Computed values

Task: estimate the r²SCAN result for Ca2Ni3O8 (C2/m).
Answer: volume per atom 11.0 Å3/atom

Q: What does r²SCAN give for the (011) surface of La3SiO2N3 (Fmm2)?
A: The surface energy γ is 1.25 J m-2.

Q: What does r²SCAN give for Ag2GeTe2S (Cmc2_1)?
A: The total magnetic moment per atom is 0.00 Bohr magnetons per atom.

Q: What does r²SCAN give for monoclinic InTaO4 (remark: without LO-TO splitting)?
A: The top zone-centre optical mode is 817 cm-1.
As measured, it has a highest zone-centre phonon of 829 cm⁻¹ (powder, Raman scattering).

Task: estimate the r2SCAN, at 300 K with vibrations result for Y3GaO6 (Cmc2_1).
Answer: mean atomic volume at T = 300 K (r²SCAN, lattice vibrations included) 13.41 Å3/atom

Task: estimate the r²SCAN result for a (301) slab of Ti3VMo (P2_1/m).
Answer: surface energy γ 2.28 J m-2

Task: estimate the r²SCAN result for a (110) slab of thortveitite-type Zn2V2O7.
Answer: surface energy γ 0.48 J m-2

Task: estimate the r²SCAN result for a (110) slab of Al2GeSe (I-42d) (remark: on (110), next to Al and Ge).
Answer: E_ads(dissociated H2, adjacent fragments, r2SCAN) -0.96 eV

Q: What does r²SCAN give for a dilute Zn solute in Co10GeB3 (Fm-3m)?
A: The solution energy of Zn on the Ge site is 0.28 eV, the solution energy of Zn on the Ge site at saturation is 0.39 eV and the volume change per Zn atom substituting for Ge is 1.7 Å^3.

Task: estimate the r²SCAN result for alpha-PbO2-type GeO2.
Answer: maximum eigenvalue of the hole effective-mass tensor 12.72 mₑ, energy separation between the highest and second-highest valence bands at the VBM k-point 0.15 eV, closest approach in energy of the top valence band to the next lower band around the VBM 0.00 eV and splitting between the spin-up and spin-down valence band maxima 0.00 eV

Q: What does r2SCAN+U (on a learned potential's structures, which DFT didn't relax again where its forces were small, with any size correction from that potential's own relaxations) give for Sr2CoMoO6 (C2/m)?
A: The interstitial Cu migration barrier along the lowest-energy path is 0.412 eV.

Task: estimate the HSEsol result for CuCd2GaTe4 (I-42m).
Answer: volume per atom 30.2 Å3/atom

Task: estimate the r²SCAN result for Cu8Hg3Ge4RuTe8S8 (Imm2).
Answer: volume per atom 23.5 Å3/atom

Q: What does r²SCAN give for Ne_i in Pd8Cu2In (C2/m)?
A: The binding energy Eb of one inserted Ne atom is -4.77 eV, the excess volume of the cell with one added Ne atom over the pristine cell is 20.7 Å^3 and the ΔM_tot of the cell on adding one Ne atom is 0.00 Bohr magnetons.

Task: estimate the r2SCAN+rVV10 result for CrBrCl2 (C2/m).
Answer: ρ 3.57 g cm⁻³, energy relative to the most stable decomposition products 1 meV per atom and crystal binding energy relative to isolated atoms 3.37 eV per atom

Q: What does r2SCANh give for Ga17SbO18(AsO4)6 (P1)?
A: The volume per atom is 11.6 Å3/atom.

Q: What does the study of doping limits (r2SCAN+rVV10, against HSE06's band edges) give for Sb2Se2S (R-3m)?
A: The n-type doping limit below the conduction band minimum is 0.14 eV and the p-type doping limit above the VBM is -0.20 eV.

Q: What does r²SCAN give for ilmenite-type MgGeO3?
A: The electron effective mass for density of states calculations is 0.36 mₑ, the hole density-of-states effective mass is 10.82 mₑ, the smallest vertical gap to the next band up among states near the conduction band edge is 2.84 eV, the smallest principal value of the conduction-band effective mass tensor is 0.35 mₑ, the maximum directional electron effective mass is 0.40 mₑ and the absolute CBM offset between spin channels is 0.00 eV.

Task: estimate the r²SCAN result for Ru3PdAl4 (Pmmm).
Answer: ρ 8.01 g cm⁻³, energy relative to the most stable decomposition products 5 meV per atom, crystal binding energy relative to isolated atoms 5.50 eV per atom and total density of states (TDOS) at EF 0.44 per eV per atom

Task: estimate the r2SCAN+rVV10 result for CaPbTe2 (P4/mmm).
Answer: ρ 6.27 g cm⁻³, energy relative to the most stable decomposition products 8 meV per atom and crystal binding energy relative to isolated atoms 3.78 eV per atom

Task: estimate the r²SCAN result for MnCoGa (P3m1).
Answer: shear modulus 65 GPa and Young's modulus 167 GPa

Q: What does r²SCAN give for LuIn2 (Cmmm)?
A: The bulk modulus is 64 GPa.

Q: What does DFT-LDA give for Ti6C5 (C2/m)?
A: The bulk modulus is 231 GPa.

Q: What does r²SCAN give for Cs3Au2 (Pnma)?
A: The shear modulus is 4 GPa and the Young's modulus is 11 GPa.

Task: estimate the r²SCAN result for Ag3P11 (Cm).
Answer: bulk modulus 59 GPa

Task: estimate the PBEsol ΔSCF, scaled to measurement result for BaLaGa3O7 (Cmm2).
Answer: estimated lowest 4f→5d absorption energy of Ce³⁺ 3.59 eV

Q: What does r²SCAN give for Ca4Al6O13 (I-43m)?
A: The shear modulus is 35 GPa and the Young's modulus is 95 GPa.

Q: What does HSE give for Ca7Ni12MnO32 (Cm) (remark: the magnetic order is undecided)?
A: The maximum on-site magnetic moment is 4.10 Bohr magnetons and the μ_0M_s is 0.10 T.

Q: What does r2SCAN+D4 give for Nb2BS (P63/mmc)?
A: The elongation of the equilibrium crystal shape is 1, the equilibrium morphology flatness is 1.32, the Wulff area fraction of the main facet family is 38 %, the weighted surface energy of the Wulff shape is 2.05 J m-2, the formation energy of a 5-nanometer particle is -0.821 eV per atom and the Wulff shape sphericity Ψ is 0.92.

Task: estimate the r²SCAN result for a (10-12) slab of Ba4Nb2O9 (P321).
Answer: surface energy γ 0.82 J m-2

Q: What does the study of a defect (r2SCAN+rVV10, against HSE06's band edges) give for Zn on As's site in As2Te2Se (R-3m)?
A: The defect formation energy at mid-gap under the most favorable growth conditions is 0.63 eV.

Task: estimate the NEVPT2 result for Zn2GaO2N (Cmc21).
Answer: Co(II) ⁴T1(F) d–d band energy 0.871 eV and energy of the ⁴T_1(⁴P) absorption band of Co²⁺ 2.42 eV